Calculated properties

O3 Sn1 Zn1 [R3m, #160], two-dimensional crystal, 1 layer / HSE06+D3(BJ) / calculated minimum direct energy gap 0.305 eV [experiment: bulk O3 Sn1 Zn1 (R-3): band gap = 3.7 eV (powder, optical absorption)]
NaC [Immm], (010) surface, 16.2 Å film / r²SCAN+D3(BJ) / calculated minimum direct energy gap 3.387 eV
F3 Na1 [R-3m, #166] / HSE12 / calculated minimum direct energy gap 4.921 eV
Mg4 Se1 Te3 [R3m, #160], (11-20) face, 11.2 Å film / DFT-HSE06 / calculated minimum direct energy gap 3.232 eV
Bi3 Sc1 Se6 [P2$_{1}$/m, #11], (010) face, 4.0 Å film / DFT-HSE06 / calculated minimum direct energy gap 1.970 eV
Cl6 Cs1 Hg1 In1 [P312, #149], (11-20) face, 13.5 Å film / HISS / calculated minimum direct energy gap 4.947 eV
α-PbO$_{2}$ [Pbcn, #60], (010) face, 5.9 Å film / HSE12s / calculated minimum direct energy gap 1.635 eV
Ge1 Pd1 Y2 [Amm2, #38], (010) face, 3.9 Å film / DFT-r2SCAN / calculated minimum direct energy gap 0.402 eV